Calculated properties

PET-OMat-S (machine-learned potential) gives ZnO (zinc monoxide) (P6<sub>3</sub>mc, hexagonal) a volume of 12 Å^3/atom.
optB88-vdW gives Ti<sub>2</sub>S<sub>2</sub>TeSe (P3m1, trigonal) a volume of 22 Å^3/atom.
DFT (PBEsol) predicts that the Ta-Ru-Co-Al compound TaRuCoAl (P4mm, tetragonal) ((001) biaxial strain, ε = +1.5%) has a volume of 14 Å^3/atom.
PET-OMat-S (machine-learned potential) predicts that the Ru-Cu-Al compound Ru<sub>2</sub>Cu<sub>5</sub>Al<sub>5</sub> (R3, rhombohedral) has a volume of 14 Å^3/atom.
MACE-MPA-0 (machine-learned potential) gives SrCaTiSnO6 (Pmmm) a volume of 13 Å^3/atom.
PBE+D3(BJ) gives 1T-TiSe2 (P-3m1) a volume of 20 Å^3/atom. Experimentally, TiSe2 (P-3m1) has a volume of 21.60 Å³/atom (diffraction).
PET-OMat-S (machine-learned potential) gives the Fe-Co-Pt-Ni compound FeCoPtNi (Pmmm, orthorhombic) (uniaxially strained by -1.6% along [001]) a volume of 12 Å^3/atom.
EAM (force field) predicts that the Fe-Pt-Ni compound FePtNi<sub>6</sub> (P4/mmm, tetragonal) ((110) biaxial strain, ε = -1%) has a volume of 11 Å^3/atom.
DFT (PBE) predicts that brookite titanium(IV) oxide ((010) biaxial strain, ε = +1.6%) has a volume of 11 Å^3/atom. Experiment gives unstrained TiO2 (Pbca) a volume of 10.72 Å³/atom (diffraction).
SevenNet-0 (machine-learned potential) gives magnesium zinc oxide (MgZn<sub>5</sub>O<sub>6</sub>) (Cm, monoclinic) a volume of 12 Å^3/atom.
DFT (PBEsol) gives ordered In<sub>0.5</sub>Al<sub>0.5</sub> (R-3m, rhombohedral) a volume of 21 Å^3/atom.
MACE-MPA-0 (machine-learned potential) predicts that NaCl-type yttrium monoselenide ((001) biaxial strain, ε = -3%) has a volume of 23 Å^3/atom. As measured, unstrained YSe (Fm-3m) has a volume of 23.76 Å³/atom (diffraction).
PET-MAD-S 1.6 (machine-learned potential) predicts that YInGa<sub>4</sub>Al<sub>2</sub>N<sub>8</sub> (Pm, monoclinic) (uniaxially strained by -2.4% along [100]) has a volume of 12 Å^3/atom.
DFT (PBEsol) gives AuLi<sub>2</sub>AsTe<sub>4</sub> (P-42m, tetragonal) ((110) biaxial strain, ε = -1.6%) a volume of 29 Å^3/atom.
DFT (PBE) gives the Sr-Ni-Al compound Sr<sub>2</sub>Ni<sub>3</sub>Al<sub>9</sub> (Cmcm, orthorhombic) a volume of 17 Å^3/atom.
DFT (PBE) predicts that silver copper oxide (AgCu<sub>7</sub>O<sub>4</sub>) (C2/m, monoclinic) ((001) biaxial strain, ε = +1.5%) has a volume of 14 Å^3/atom.
DFT (PBEsol) predicts that Cu2O (Pn-3m) (at 9 GPa) has a volume of 12 Å^3/atom. Experiment gives Cu2O (Pn-3m) at ambient pressure a volume of 12.97 Å³/atom (diffraction).
r2SCAN+D3(BJ) predicts that Cs<sub>2</sub>SiF<sub>6</sub> (cesium silicofluoride) (Fm-3m, cubic) (uniaxially strained by -1% along [111]) has a volume of 19 Å^3/atom. Measurements on unstrained Cs2SiF6 (Fm-3m) find a volume of 19.52 Å³/atom (diffraction).
r2SCAN meta-GGA gives rock-salt SrS (Fm-3m) a volume of 28 Å^3/atom. When it is measured, the volume is 27.14 Å³/atom (diffraction).
PET-OMAD-S (machine-learned potential) gives vanadium hafnium tantalum carbide (VHfTaC<sub>3</sub>) (P3m1, trigonal) ((0001) biaxial strain, ε = +1%) a volume of 11 Å^3/atom.
SevenNet-0 (machine-learned potential) predicts that B2 CuZr ((111) biaxial strain, ε = +3%) has a volume of 18 Å^3/atom.
DFT-LDA gives Cd2SSe (P4/mmm) a volume of 21 Å^3/atom.
DFT (PBEsol) gives FeCo2Ni (Pmmm) a volume of 11 Å^3/atom.
PET-OMat-S (machine-learned potential) gives m-hafnium(IV) oxide ((001) biaxial strain, ε = -3%) a volume of 11 Å^3/atom. When unstrained HfO2 (P21/c) is measured, the volume is 11.53 Å³/atom (diffraction).
r2SCAN+D3(BJ) predicts that WSSe (R3m, rhombohedral) (remark: doubtful) has a volume of 19 Å^3/atom.
DFT (PBE) gives lanthanum cerium hydride (LaCeH<sub>6</sub>) (R-3m, rhombohedral) a volume of 10 Å^3/atom.
revPBE+D3(BJ) gives cubic LaAlO3 (Pm-3m) a volume of 11 Å^3/atom. Measurements on it find a volume of 11.11 Å³/atom (diffraction).
PET-OMat-S (machine-learned potential) predicts that orthorhombic tridymite (silicon(IV) oxide) (C222<sub>1</sub>, orthorhombic) ((100) biaxial strain, ε = -0.8%) has a volume of 15 Å^3/atom. In the lab, unstrained SiO2 (C2221) shows a volume of 15.08 Å³/atom (diffraction).
rigid-ion Morse (force field) predicts that barium zirconium titanium oxide (Ba<sub>3</sub>ZrTi<sub>2</sub>O<sub>9</sub>) (Pmm2, orthorhombic) (remark: doubtful) has a volume of 14 Å^3/atom.
r2SCAN meta-GGA predicts that GeSb (germanium antimonide) (Fm-3m, cubic) ((001) biaxial strain, ε = +2%) has a volume of 25 Å^3/atom.
SevenNet-0+D3(BJ) (machine-learned potential) predicts that sodium vanadium sulfide (NaVS<sub>3</sub>) (R3c, rhombohedral) has a volume of 20 Å^3/atom.
MACE-MPA-0 (machine-learned potential) gives γ-TaNO (uniaxially strained by +0.8% along [100]) a volume of 14 Å^3/atom. Experimentally, unstrained TaNO (C2/m) has a volume of 13.51 Å³/atom (diffraction).